Calculated properties

compound & symmetry & system & method & remark & result & measured \\
\hline
rhombohedral Li1 Nb1 O3 & R3m, rhombohedral & - & MN15 & - & theoretical lowest direct bandgap 7.112 eV & Li1 Nb1 O3 (R3c): smallest direct gap 4.12 eV (optical absorption) \\
tetragonal Al4 Co5 Ru1 & P4/mmm, tetragonal & at 5 GPa & MN15-L & - & magnetization M 0.44 μ_B/atom & - \\
orthorhombic Al1 C1 Lu1 & Cmcm, orthorhombic & at the lattice parameters of YAlC & HISS & - & DOS within ~0.2 eV of E$_{F}$ 0.078 states/eV per atom & - \\
tetragonal Co1 La1 Ru1 Si2 & I$\bar{4}$m2, tetragonal & - & r2SCAN & - & formation energy from the elements -0.79 eV/atom & - \\
rhombohedral C2 Cr3 Hf4 N5 & R3m, rhombohedral & - & PBEsol & - & mean atomic volume 10.3 Å3/atom & - \\
4Hb-TaS$_{2}$ & - & uniaxial [1$\bar{1}$00] strain of +3% & HSE06+D3(BJ) & - & DOS within ~0.4 eV of E$_{F}$ 0.402 states/eV per atom & - \\
wurtzite InSb & P63mc & +3.38% shear strain between [11-20] and [0001] & r2SCAN+D3(BJ) & doubtful: the gap is so narrow that the bands may be crossed or inverted & theoretical VBM–CBM gap 0.13 eV & unstrained InSb (zinc blende, F-43m): band gap 0.23 eV (literature experimental data extrapolated to 0 K) \\
trigonal Ca3 Cu2 P4 Zn2 & P$\bar{3}$m1, trigonal & - & BEEF-vdW & - & formation energy from the elements -0.80 eV/atom & - \\
In2BiS4 & Imma & +3% uniaxial strain along [010] & MS-PBEl & doubtful: the average over energy may be far from the value at the Fermi level itself, and can even change the other way & DOS within ~0.4 eV of E$_{F}$ 0.251 states/eV per atom & - \\
NiAgIr6 & P4/mmm & - & r2SCAN & - & transverse sound velocity v$_{t}$ of the polycrystalline aggregate 2.618 km/s; Debye characteristic temperature from elastic data 359.7 K & - \\
monoclinic Nb2 Pt1 Se6 & C2/m, monoclinic & (010) in-plane biaxial strain of -1.6% & r2SCAN+D3(BJ) & - & DOS within ~0.2 eV of E$_{F}$ 0.172 states/eV per atom; energy relative to the unstrained structure 4.407 meV atom⁻¹; average in-plane stress (σ$_{xx}$ + σ$_{yy}$)/2 (tensile > 0) -1.945 GPa & - \\
tetragonal Ag2 Ti3 & I4/mmm, tetragonal & - & WC & - & DOS within ~0.2 eV of E$_{F}$ 1.083 states/eV per atom & - \\
cubic Al1 Mn1 & Pm$\bar{3}$m, cubic & (001) in-plane biaxial strain of +0.8% & HSE06 & doubtful & energy relative to the unstrained structure -0.115 meV atom⁻¹; average in-plane stress (σ$_{xx}$ + σ$_{yy}$)/2 (tensile > 0) 0.403 GPa & - \\
FeTl2 & I41/amd & - & r2SCAN & doubtful: it includes the strain energy of another functional's geometry & formation energy from the elements 0.53 eV/atom & - \\
tetragonal O3 Sc4 & I4/mmm, tetragonal & - & OFR2 & - & formation energy from the elements -2.58 eV/atom & - \\
trigonal In1 N3 Sb1 Sc3 & P3m1, trigonal & - & HSE06 & doubtful: it includes the strain energy of another functional's geometry & formation energy from the elements -1.21 eV/atom & - \\
triclinic C$_{14}$H$_{12}$N$_{2}$Se$_{4}$ & P$\bar{1}$, triclinic & at 2 GPa & rVV10 & - & mean atomic volume 10.7 Å3/atom & - \\
CsSrBi & P4/nmm & - & PET-OMat-S (machine-learned potential) & - & mean atomic volume 51.6 Å3/atom & - \\
cubic Al4 Cd1 Ir4 Rh4 Sc3 & P$\bar{4}$3m, cubic & - & SOGGA & doubtful & DOS within ~0.4 eV of E$_{F}$ 0.200 states/eV per atom & - \\
tetragonal Cu3 Pb1 Pd4 & I4/mmm, tetragonal & - & r2SCAN & - & DOS within ~0.2 eV of E$_{F}$ 0.313 states/eV per atom & - \\
tetragonal Ba2 O6 Sn1 Ti1 & P4/mmm, tetragonal & at the lattice parameters of Ba$_{2}$ZrSnO$_{6}$ & PBEsol & - & elastic modulus C$_{33}$ 211.9 GPa; elastic modulus C$_{44}$ 92.33 GPa; VRH Poisson's ratio 0.204; speed of sound (longitudinal, polycrystalline) 5.985 km/s; transverse sound velocity v$_{t}$ of the polycrystalline aggregate 3.650 km/s; Debye characteristic temperature from elastic data 494.1 K & - \\
monoclinic Cr1 P1 S2 & C2/m, monoclinic & - & r2SCAN+rVV10 & - & magnetization M 0.00 μ_B/atom & - \\
Mn2RuGa & P4/mmm & at 8 GPa & PBEsol & - & magnetization M 0.00 μ_B/atom & Mn2RuGa (C1b, F-43m): saturation moment per atom 0.1 μB (cubic film) \\
rhombohedral Hg4 Mg1 S2 Se3 & R3m, rhombohedral & - & r2SCAN & - & formation energy from the elements -0.48 eV/atom & - \\